crystal & space group & system & functional & remark & calculated VBM–CBM gap [eV] & measured \\
\hline
pyrargyrite silver orthothioantimonite & - & biaxially strained by -2.4% in the (0001) plane & PBE+D3(BJ) & - & 0.4 & unstrained Ag3SbS3 (pyrargyrite, R3c): band gap = 1.84 eV (powder, diffuse reflectance spectroscopy) \\
monoclinic Sn₂Ag₃Au₃ & Pm & keeping the Au₃Cu₃Sn₂ lattice & TPSS & - & 0.0 & - \\
V3GeTe5Se & Fmm2 & - & PBE0 & doubtful: the k-points may have missed a band edge, or a crossing of bands & 1.4 & - \\
hexagonal Be₂K₂AsP & P-6m2 & - & PBEsol & - & 0.8 & - \\